Computed values

- cubic SrAg$_5$ in F$\bar{4}$3m, no. 216: HISS volume 21.6 Å³ per atom [experiment: SrAg5 (P6/mmm): volume = 21.29 Å³/atom (diffraction)]